{"compound": "Ga5AsSb4", "space_group": "#44", "system": "under uniaxial strain of -1.5% in the [100] direction", "method": "MACE-MPA-0 (machine-learned potential)", "cell volume per atom [Å3/atom]": 28.4}
{"compound": "InGa2Sb3", "space_group": "#186", "method": "DFT-LDA", "cell volume per atom [Å3/atom]": 29.8}
{"compound": "InGaSSe", "space_group": "#164", "system": "+1.2% isotropic strain within the (0001) plane", "method": "PBE+D3(BJ)", "cell volume per atom [Å3/atom]": 25.6}
{"compound": "Mg2SnSiN4", "space_group": "#39", "method": "PET-OMat-S+D3(BJ) (machine-learned potential)", "cell volume per atom [Å3/atom]": 12.2}
{"compound": "LiBiSn2O6", "space_group": "#146", "method": "PET-MAD-S 1.6+D3(BJ) (machine-learned potential)", "cell volume per atom [Å3/atom]": 12.4}
{"compound": "alpha-titanium", "system": "under uniaxial strain of +1.5% in the [1-100] direction", "method": "r²SCAN", "cell volume per atom [Å3/atom]": 17.4, "lab value": "unstrained Ti (P63/mmc): volume = 17.66 Å³/atom (diffraction)"}
{"compound": "PZT 50/50 (Pb2ZrTiO6)", "space_group": "#160", "system": "+1.6% isotropic strain within the (0001) plane", "method": "CHGNet 0.3.0 (machine-learned potential)", "cell volume per atom [Å3/atom]": 14.3}
{"compound": "TiGeO4", "space_group": "#113", "method": "GGA-PBE", "cell volume per atom [Å3/atom]": 10.3}
{"compound": "L21 Ni2MnSn", "system": "-2.25% isotropic strain within the (111) plane", "method": "GGA-PBEsol", "cell volume per atom [Å3/atom]": 12.9, "lab value": "unstrained Ni2MnSn (Fm-3m): volume = 13.85 Å³/atom (diffraction)"}
{"compound": "beta-germanium telluride", "method": "DFT-LDA", "cell volume per atom [Å3/atom]": 25.4, "lab value": "volume = 27.16 Å³/atom (diffraction)"}
{"compound": "NiCuSn", "space_group": "P3m1", "method": "r²SCAN", "cell volume per atom [Å3/atom]": 16.5}
{"compound": "β-zinc pyrovanadate", "system": "under uniaxial strain of -1.2% in the [100] direction", "method": "DFT-LDA", "cell volume per atom [Å3/atom]": 11.6, "lab value": "unstrained Zn2V2O7 (C2/m): volume = 12.71 Å³/atom (diffraction)"}
{"compound": "Y3TaO7", "space_group": "Cmcm", "method": "GGA-PBE", "cell volume per atom [Å3/atom]": 13.4, "lab value": "Y3TaO7 (C2221): volume = 13.17 Å³/atom (diffraction)"}
{"compound": "zinc silicon phosphide (ZnSiP2)", "space_group": "#160", "method": "rev-vdW-DF2", "cell volume per atom [Å3/atom]": 19.3}
{"compound": "anatase-type SnO2", "space_group": "I41/amd", "system": "+2% uniaxial strain along [001]", "method": "PBE+D3", "cell volume per atom [Å3/atom]": 14.0, "lab value": "unstrained SnO2 (P42/mnm): volume = 11.91 Å³/atom (diffraction)"}
{"compound": "Hf3ZrO8", "space_group": "#121", "method": "PET-MAD-S 1.6 (machine-learned potential)", "cell volume per atom [Å3/atom]": 11.2}
{"compound": "rock-salt AgCl", "space_group": "Fm-3m", "method": "GGA-PBEsol", "cell volume per atom [Å3/atom]": 20.0, "lab value": "volume = 21.33 Å³/atom (diffraction)"}
{"compound": "PbZnTe2", "space_group": "I4/mcm", "system": "at 2 GPa", "method": "CHGNet 0.3.0 (machine-learned potential)", "cell volume per atom [Å3/atom]": 28.3}
{"compound": "Ag3Cu3Sn2", "space_group": "#25", "system": "-2% isotropic strain within the (001) plane", "method": "PET-OMat-S (machine-learned potential)", "cell volume per atom [Å3/atom]": 17.0}
{"compound": "chalcopyrite InGaP2", "method": "GFN1-xTB (tight binding)", "cell volume per atom [Å3/atom]": 24.1}
{"compound": "Hf2ZrTiO8", "space_group": "#25", "system": "4.5 GPa", "method": "DFT-LDA", "cell volume per atom [Å3/atom]": 10.1}
{"compound": "ε-Ag3Sn", "space_group": "#59", "system": "-0.8% isotropic strain within the (001) plane", "method": "PET-OMAD-S (machine-learned potential)", "cell volume per atom [Å3/atom]": 18.0, "lab value": "unstrained Ag3Sn (Pmmn): volume = 18.49 Å³/atom (diffraction)"}
{"compound": "quartz (silica)", "space_group": "#154", "method": "SevenNet-l3i5 (machine-learned potential)", "cell volume per atom [Å3/atom]": 13.4, "lab value": "volume = 12.56 Å³/atom (298 K, diffraction)"}
{"compound": "In2B3P5", "space_group": "#44", "method": "GGA-PBEsol", "cell volume per atom [Å3/atom]": 16.0}
{"compound": "W3Pt2Al4", "space_group": "#21", "method": "MACE-MPA-0 (machine-learned potential)", "cell volume per atom [Å3/atom]": 15.1}
{"compound": "rutile titanium dioxide", "space_group": "#136", "method": "DFT-LDA", "cell volume per atom [Å3/atom]": 10.1, "lab value": "volume = 10.41 Å³/atom (diffraction)"}
{"compound": "InAl2Sb3", "space_group": "#156", "method": "GGA-PBEsol", "cell volume per atom [Å3/atom]": 31.0}
{"compound": "GdAgPb", "space_group": "#194", "method": "GGA-PBE", "cell volume per atom [Å3/atom]": 25.5}
{"compound": "Ge2As2STe4", "space_group": "#8", "method": "PET-OMAD-S (machine-learned potential)", "cell volume per atom [Å3/atom]": 26.1}
{"compound": "chalcopyrite CuInSe2", "space_group": "I-42d", "system": "+1% biaxial strain in the (001) plane", "method": "GGA-PBEsol", "cell volume per atom [Å3/atom]": 24.3, "lab value": "unstrained CuInSe2 (I-42d): volume = 24.24 Å³/atom (diffraction)"}
{"compound": "NaCl-type lanthanum phosphide", "method": "GGA-PBEsol", "cell volume per atom [Å3/atom]": 26.7, "lab value": "volume = 27.18 Å³/atom (diffraction)"}
{"compound": "AlB3N2As2", "space_group": "#156", "method": "SevenNet-0 (machine-learned potential)", "cell volume per atom [Å3/atom]": 11.1}